Simulation summary

Mn5Pd (Amm2) | PBEsol | average DOS within approximately ±0.2 eV of the Fermi level 1.254 states/eV per atom
Co3Zn2Sn (P-3m1) | r2SCAN | E_f 0.09 eV per atom
rock-salt NbC (Fm-3m), +1.12% shear strain between [110] and [001] | HSE06 | calculated VBM–CBM gap 0.00 eV [observed: unstrained NbC (Fm-3m): band gap 0 eV (a metal, no gap)]
alpha-SnS, (001)-plane biaxial strain: +1.6% | PBEsol (remark: doubtful: it relaxed to a cell whose proportions differ from the given one's by over 8%) | conduction-band effective mass 0.20 m₀ [observed: unstrained SnS (Pnma): electron mass 0.45 m_e (density-of-states, approximate)]
Ba7Y3O2 (Cmmm) | r2SCAN (remark: doubtful: it relaxed to a cell whose proportions differ from the given one's by over 8%) | Debye temperature (elastic) 120.9 K
PdCu (Pmmn), same cell size and shape as PdAg | HSE06 | calculated VBM–CBM gap 0.00 eV [observed: unstrained PdCu (Pm-3m): band gap 0 eV (metallic, no gap)]
Sc2Nb2Fe2SiGe3 (Cm), (100)-plane biaxial strain: -0.75% | PBEsol | mean atomic volume 15.4 Å3/atom
Ir8Ge (I4/mmm), same cell size and shape as Ni8Ge | r2SCAN | calculated VBM–CBM gap 0.00 eV
Zn2Cd2SeTe3 (Amm2) | PBEsol | mean atomic volume 29.5 Å3/atom
CoPdAu2Sn4 (C2/m) | SevenNet-l3i5 (machine-learned potential) | bulk modulus K 90 GPa
LaCu2BiO2Se2 (Cmm2) | PBEsol | onset of the high-absorption region (α ≥ 10/μm) 1.741 eV | 589 nm reflectivity 37.54 % | index of refraction n for 589 nm light 3.835 | Im(ñ) at 589 nm 1.087 | index of refraction n for 193 nm light 1.912 | Im(ñ) at 193 nm 2.359
PbFCl-type GdOCl, +3% [001] uniaxial strain | HSE06 | magnetic moment 2.33 μB per atom
CaMgZn2Al2 (P-3m1) | r2SCAN | lattice parameter a 4.407 Å | c-axis lattice parameter 7.060 Å | crystal density 3.484 g/cm³ | mean distance to the closest neighbouring atom 2.729 Å
Co3Pd2Ge3 (P3m1), on the lattice of Co3Pd2Ni3 | r2SCAN | magnetic moment 0.50 μB per atom
TaW3C2N2 (Cm), +0.8% uniaxial strain along [001] | PET-MAD-S 1.6 (machine-learned potential) | mean atomic volume 10.5 Å3/atom
Pt5Au (P-62m), on the lattice of Pt5Cu | PBEsol | mean distance to the closest neighbouring atom 2.708 Å | ⟨d⟩ from the Au site to its 12 NNs 2.752 Å
MoO3-II (P21/m), +4.5% shear strain between [100] and [010] | EV93 | calculated smallest direct gap 2.866 eV [observed: MoO3 (orthorhombic alpha-MoO3, Pnma): smallest direct gap 3.2 eV (nanostructure, diffuse reflectance spectroscopy)]
Heusler MnNi2Sb (Fm-3m), +2% uniaxial strain along [001] | PBEsol | crystal density 9.183 g/cm³ | mean distance to the closest neighbouring atom 2.585 Å | shortest Sb–X distance (X in the first shell) 2.585 Å | distance from antimony to the furthest atom in its first coordination sphere 2.585 Å | avg. transverse strain εT -1.011 %
Ge3Cl4Br2 (P-3m1) | GLLB-SC | conduction-band effective mass 0.59 m₀
NiAl3 (Pmmm), -0.8% biaxial strain in the (001) plane | vdW-DF | mean atomic volume 14.7 Å3/atom
HfTiNi2Si2 (R3m) | PBEsol (remark: doubtful) | one-third of the trace of the high-frequency dielectric tensor 20.64 | mean long-wavelength refractive index 4.543
TiZr3Co4 (Pmmm) | MACE-MPA-0 (machine-learned potential) | Voigt–Reuss–Hill shear modulus 32.15 GPa | Young's modulus (Voigt–Reuss–Hill average) 89.38 GPa | Poisson's ratio (Voigt–Reuss–Hill average) 0.390 | polycrystalline longitudinal elastic wave velocity vl 4.895 km/s | aggregate shear-wave velocity VS 2.076 km/s | Debye temperature (elastic) 280.2 K
Zr2WTi2C5 (R3m), +2% [0001] uniaxial strain | r2SCAN | lattice parameter a 3.162 Å | c-axis lattice parameter 39.67 Å | crystal density 7.572 g/cm³ | mean distance to the closest neighbouring atom 2.235 Å | shortest W–X distance (X in the first shell) 2.202 Å | distance from tungsten to the furthest atom in its first coordination sphere 2.208 Å
FrAgCu2S2 (C2/c), P-1 ordered phase | PBEsol | E_f -0.46 eV per atom